Calculated properties

* orthorhombic tin(II) oxide (SnO) in Cmce: r2SCAN+rVV10 hole effective mass m_h* harmonically averaged over directions 0.714 m_e
* Li4NBr in P-43m: PET-OMat-S (machine-learned potential) (remark: doubtful: the cell is unstable against strain in DFT) second-order elastic constant C11 15.07 GPa, second-order elastic constant C12 17.76 GPa, second-order elastic constant C44 5.91 GPa
* orthorhombic SbBN₂ in Pmmn, at 4.5 gigapascals: rev-vdW-DF2 volume per atom 11.1 Å3/atom
* tetragonal HfVO₄ in P4̄m2: PBE (remark: without LO-TO splitting) top zone-centre optical mode 683 cm-1
* cubic KLiWCl₆ in F4̄3m: PBEsol volume per atom 24.1 Å3/atom
* tetragonal Ru₂PtAgAl in I4mm: WC density of states N(E) averaged over approximately E_F ± 0.2 eV 1.165 states/eV per atom
* trigonal CoIr₃Ni₂Si₃ in P3m1: vdW-DF-C09 density of states N(E) averaged over approximately E_F ± 0.2 eV 0.930 states/eV per atom, spin polarization near the Fermi level -16.33 %, maximum site-projected spin moment 1.803 Bohr magnetons
* HfZrSe2Te2 in P-3m1, +3% biaxial strain in the (0001) plane, other dimensions held: r2SCAN+D3(BJ) density of states N(E) averaged over approximately E_F ± 0.2 eV 0.185 states/eV per atom, elastic strain energy 16.19 meV per atom, mean in-plane stress σ_∥ (positive = tensile) 3.081 GPa
* hexagonal RbPb₂PBr₂ in P6̄m2, +1% (0001) biaxial strain: r²SCAN calculated min. direct gap 0.485 eV
* epsilon-Cu₃Sn in Pmmn: PBE+rVV10L volume per atom 14.4 Å3/atom [experimental value: volume = 14.05 Å³/atom (diffraction)]
* monoclinic ordered Sc₀.₇₅Ga₀.₂₅N in Pm: HSE06 calculated E_g 2.29 eV
* In2SeS in Cm, Cm order with 67% unlike pairs: PBE+D3(BJ) volume per atom 27.8 Å3/atom
* orthorhombic Mo₃NbS₈ in Pmm2: PBE+D3(BJ) volume per atom 17.5 Å3/atom
* trigonal WTa₃Se₂Te₆ in P3m1: rev-vdW-DF2 D_calc 8.948 g cm⁻³, ⟨d_NN⟩ 2.727 Å, lattice constant a 3.582 Å, cell length c 27.56 Å, mean Ta-site bond distance (CN = 6) 2.764 Å
* orthorhombic ZnSnPAs in Pmm2, +1% axial strain in the [010] direction: PET-OMat-S (machine-learned potential) (remark: without LO-TO splitting) top zone-centre optical mode 299 cm-1
* SrTiO3 in P4mm: PBEsol energy relative to the R3m phase 0.09 meV per atom
* monoclinic ordered Cd₀.₂₅Zn₀.₇₅Te in Cm, ε_biax = -2.25% in the (001) plane, all other strains zero: PBEsol electron band mass 0.09 m_e
* rhombohedral Co₄InGe₃ in R3: r²SCAN density of states N(E) averaged over approximately E_F ± 0.2 eV 0.241 states/eV per atom, spin polarization near the Fermi level 51.24 %, maximum site-projected spin moment 0.867 Bohr magnetons
* ZrCrN2 in P4/mmm, +2.25% biaxial strain in the (001) plane: PBE net spin moment 0.76 μB per atom
* Ga2TeSe in P-6m2, +2% uniaxial strain along [11-20], other dimensions held: PET-OMAD-S+D3(BJ) (machine-learned potential) elastic strain energy 2.532 meV per atom, uniaxial normal stress (compression negative) 1.561 GPa
* orthorhombic InGaAl₄As₆ in C222, +2.4% (001) biaxial strain: HSE06@PBE calculated min. direct gap 1.610 eV
* PbZnO2 in P4/nmm, +1% biaxial strain in the (001) plane: PBEsol softest optical mode frequency at q = 0 (negative if unstable) -94.02 cm-1
* WMo3S6Te2 in Imm2, +3% biaxial strain in the (010) plane: rev-vdW-DF2 volume per atom 21.0 Å3/atom
* monoclinic CrMnO₄ in P2₁/m, -0.8% axial strain in the [001] direction: PBEsol d_max from O to its first coordination shell 1.920 Å, mean transverse normal strain 0.357 %